First-principles data

Formula; Symmetry; System; Method; Remark; Formation energy [eV per atom]; experiment
AgAuGa2Se8; P-1; -; PBEsol; -; -0.17; -
In2AlGa3Se6; P-1; P-1 order with 20% unlike pairs; MACE-MPA-0 (machine-learned potential); doubtful: it includes the strain energy of another functional's geometry; -0.53; -
Al7N2P2As3; Cm; -; r2SCAN; -; -0.71; -
NaBa₂O₆Br; Fm3̄m, no. 225; -; PBEsol; -; -1.57; -
ZnAlNSe; R3m, no. 160; -; HSE06; -; -0.66; -
Mg3La3Pt2Pd; P-62m; -; vdW-DF2; doubtful: it includes the strain energy of another functional's geometry; -0.93; -
Cd7Al; Fm-3m; -; HSE06; -; 0.05; -
Rb3NbO4; I-42m; -; BEEF-vdW; -; -2.25; -
InSb₃S₃Te₃; Pm, no. 6; -; r²SCAN+D3(BJ); -; -0.29; -
Mg₃Co₄Ga; P4/mmm, no. 123; -; MACE-MPA-0 (machine-learned potential); -; 0.05; -
TaMoCo₅Ni; P4/mmm, no. 123; -; PET-OMat-S (machine-learned potential); -; -0.14; -
HgIn₄Sb₄Se; R3m, no. 160; -; SOGGA; -; -0.06; -
Na₂CaSiSe₄; I4̄2m, no. 121; -; WC; -; -1.16; -
Pt₅Ag; Cmmm, no. 65; -; r2SCAN; -; 0.01; -
Tl₂YBiS₄; P2/m, no. 10; -; vdW-DF3-opt2; -; -1.10; -
MgMn₃SeSTe₂; Cm, no. 8; -; r2SCAN; -; -0.89; -
LaPt₄Ag; F4̄3m, no. 216; -; HSE06; -; -0.85; -
Nb2CS2; R-3m; -; r²SCAN+D3(BJ); -; -1.10; -
PbCdSSe; Cm, no. 8; -; LDA; doubtful: it includes the strain energy of another functional's geometry; -0.59; -
HfPo; P63/mmc; -; r²SCAN+rVV10; doubtful: it includes the strain energy of another functional's geometry; -0.05; -
LaFCl₂; R3m, no. 160; -; r²SCAN+D3(BJ); -; -3.39; -
CaZrO₃; I4/mcm, no. 140; -; BLYP; -; -3.51; CaZrO3 (Pnma): formation enthalpy -1776 kJ/mol, or -3.682 eV/atom (powder, 298.15 K, hydrofluoric acid solution calorimetry)
Sc3InO; Pm-3m; -; LAK; -; -1.54; -
Cd4Zn2S3Te3; P3m1; -; SOGGA; -; -0.45; -